DFT results

Q: What does r²SCAN give for Y3Sc2InN6 [Cm]?
A: The calculated smallest direct gap is 1.343 eV.

Experimentally, CdZnSe2 (alloy, F-43m) has a band gap of 2.1 eV (experimental value quoted from Adachi's 2009 compilation).
Task: estimate the HSE06@PBE result for CdZnSe2 [P3m1].
Answer: calculated band gap 1.5 eV

Q: What does PET-MAD-S 1.6 (machine-learned potential) give for InAl2Sb3 [P3m1]?
A: The bulk modulus is 48 GPa.

Task: estimate the r²SCAN result for HfZrO4 [R-3m] (pressurized to 1.5 GPa).
Answer: hole mass (harmonic mean over directions) 0.709 m_e

Q: What does PBE give for a two-dimensional crystal of ZrS2?
A: The electron affinity is 5.3 eV.

Q: What does PBE give for BaAg2Se2 [I4/mmm]?
A: The calculated band gap is 0.6 eV.

Task: estimate the PBE+U result for MnTaF6 [P4_2/mcm].
Answer: largest spin moment on one atom 4.670 μB

Task: estimate the rev-vdW-DF2 result for SnGeSSe [P2_1/m] (-1.5% biaxial strain parallel to (001)).
Answer: lattice constant a 4.230 Å, lattice constant b 3.922 Å, lattice constant c 11.35 Å, density 5.335 g/cm³, mean distance to the nearest neighbour 2.557 Å and shortest distance from Ge to its first shell of neighbours 2.456 Å

Q: What does rSCAN give for TiSi [Cmmm] (-2% strain applied along the [100] axis)?
A: The density of states within about 0.2 eV of the Fermi level is 0.547 states/eV per atom.

Task: estimate the PBEsol result for YCd3 [Fm-3m] (pressurized to 3 GPa).
Answer: density of states within about 0.2 eV of the Fermi level 0.310 states/eV per atom and mean Fermi velocity 8.538 10⁵ m/s

In experiments on Mn (A12, I-43m), the Poisson's ratio is 0.236. In experiments on Mn (I-43m), the shear modulus is 79.43 GPa. In experiments on Mn (α, I-43m), the Young's modulus is 198 GPa (polycrystal, 298 K, annealed).
Task: estimate the PET-OMat-S (machine-learned potential) result for Mn [Fm-3m].
Answer: shear modulus (Hill average) 60.37 GPa, Young's modulus (Hill average) 142.9 GPa, elastic constant C11 96.37 GPa, elastic constant C12 64.56 GPa, elastic constant C44 134.4 GPa and Poisson's ratio (Hill average) 0.183

Task: estimate the AM05 result for Ba2ZrTiO6 [Fm-3m] (remark: doubtful: it includes the strain energy of another functional's geometry).
Answer: formation energy -3.4 eV per atom

Q: What does PBE+D3(BJ) give for Sn2S3Se [P3m1]?
A: The elastic constant C33 is 30.54 GPa and the elastic constant C44 is 11.11 GPa.

Q: What does SevenNet-l3i5 (machine-learned potential) give for HfTi3TaN5 [R3m]?
A: The lowest optical phonon at the zone centre (negative if imaginary) is 64.72 cm⁻¹.

Q: What does MACE-MPA-0 (machine-learned potential) give for CdIn2SnO6 [P-6m2]?
A: The elastic constant C44 is 34.24 GPa and the Poisson's ratio (Hill average) is 0.414.

Experiment gives V (Im-3m) a plasma energy of 5.16 eV (Drude fit by eye to infrared optical constants).
Task: estimate the r²SCAN result for body-centered cubic V.
Answer: density of states within about 0.2 eV of the Fermi level 1.673 states/eV per atom, mean Fermi velocity 4.124 10⁵ m/s, Drude plasma energy (mean over directions) 8.219 eV and resistivity times mean free path, ρλ (mean over directions) 3.506 10⁻¹⁶ Ω m²